{"formula": "NiPtZr₂", "sg": "Amm2, orthorhombic", "case": "-0.75% equibiaxial strain in (001)", "xc": "PET-OMAD-S (machine-learned potential)", "volume [Å^3/atom]": 17.4}
{"formula": "MoTa₆", "sg": "C2/m, monoclinic", "case": "uniaxial strain ∥ [010]: +2%", "xc": "SevenNet-0 (machine-learned potential)", "volume [Å^3/atom]": 17.9}
{"formula": "cubic CsGeI₃", "sg": "Pm3̄m, cubic", "xc": "SevenNet-0+D3(BJ) (machine-learned potential)", "volume [Å^3/atom]": 40.7, "experiment": "CsGeI3 (R3m): volume 42.79 Å³/atom (293 K, diffraction)"}
{"formula": "ZrSiO₄", "sg": "F4̄3m, cubic", "xc": "rigid-ion Morse (force field)", "volume [Å^3/atom]": 24.4, "experiment": "ZrSiO4 (I41/amd): volume 10.91 Å³/atom (diffraction)"}
{"formula": "NbAs", "sg": "I4₁md, tetragonal", "xc": "LAK", "volume [Å^3/atom]": 18.3, "experiment": "volume 17.39 Å³/atom (diffraction)"}
{"formula": "MoWS₂Se₂", "sg": "Pm, monoclinic", "case": "-4.5% equibiaxial strain in (001)", "xc": "GFN1-xTB (tight binding)", "remark": "doubtful: it relaxed to a cell whose proportions differ from the given one's by over 8%", "volume [Å^3/atom]": 16.5}
{"formula": "BiTl₂K", "sg": "Fm3̄m, cubic", "xc": "PW91", "volume [Å^3/atom]": 34.0}
{"formula": "Pb2AlNbO6", "sg": "P4/mmm", "case": "-1% biaxial strain in the (001) plane", "xc": "PBE", "volume [Å^3/atom]": 12.4}
{"formula": "Pt₃TiSSe₇", "sg": "Pm, monoclinic", "case": "uniaxial strain ∥ [010]: +1.6%", "xc": "r²SCAN+D3(BJ)", "volume [Å^3/atom]": 21.4}
{"formula": "Al₄Ni₃", "sg": "C2/m, monoclinic", "xc": "PBE", "volume [Å^3/atom]": 14.5}
{"formula": "Ag₃Li", "sg": "I4/mmm, tetragonal", "case": "+1% equibiaxial strain in (001)", "xc": "PBE", "volume [Å^3/atom]": 17.3}
{"formula": "TiHfCN", "sg": "P4/mmm", "case": "-1% biaxial strain in the (001) plane", "xc": "PBE", "volume [Å^3/atom]": 11.0}
{"formula": "InBNP", "sg": "P6̄m2, hexagonal", "xc": "LDA", "volume [Å^3/atom]": 16.7}
{"formula": "NaSn2As2", "sg": "R-3m", "case": "+1.5% biaxial strain in the (0001) plane", "xc": "PBEsol", "volume [Å^3/atom]": 25.9, "experiment": "unstrained NaSn2As2 (R-3m): volume 25.55 Å³/atom (diffraction)"}
{"formula": "rutile VO₂", "sg": "P4₂/mnm, tetragonal", "xc": "rev-vdW-DF2", "volume [Å^3/atom]": 9.8, "experiment": "volume 9.77 Å³/atom (diffraction)"}
{"formula": "NbTaSe₅", "sg": "Amm2, orthorhombic", "case": "external pressure of 1.5 GPa", "xc": "PBE", "volume [Å^3/atom]": 28.5}
{"formula": "HfSi", "sg": "P6₃/mmc, hexagonal", "xc": "PBE", "volume [Å^3/atom]": 23.9, "experiment": "HfSi (Pnma): volume 16.97 Å³/atom (diffraction)"}
{"formula": "SbI₃", "sg": "P6₃, hexagonal", "case": "uniaxial strain ∥ [112̄0]: -2.4%", "xc": "r²SCAN+D3(BJ)", "volume [Å^3/atom]": 43.0, "experiment": "unstrained SbI3 (R-3): volume 42.20 Å³/atom (diffraction)"}
{"formula": "InSc₃N₄", "sg": "Cmmm, orthorhombic", "xc": "PBE", "volume [Å^3/atom]": 11.9}
{"formula": "wurtzite ZnO", "case": "uniaxial strain ∥ [0001]: -1.2%", "xc": "PBE", "volume [Å^3/atom]": 12.4, "experiment": "unstrained ZnO (P63mc): volume 11.90 Å³/atom (298 K, diffraction)"}
{"formula": "B2 RuZr", "xc": "revPBE", "volume [Å^3/atom]": 17.7, "experiment": "volume 17.16 Å³/atom (diffraction)"}
{"formula": "CoNiAl2", "sg": "P4/mmm", "case": "+1.2% biaxial strain in the (100) plane", "xc": "PBEsol", "volume [Å^3/atom]": 11.6}
{"formula": "Mg₃PbS₄", "sg": "R3m, rhombohedral", "case": "external pressure of 6 GPa", "xc": "PBEsol", "volume [Å^3/atom]": 22.7}
{"formula": "Be₄TeS₇", "sg": "F4̄3m, cubic", "xc": "PBE+D3(BJ)", "volume [Å^3/atom]": 19.5}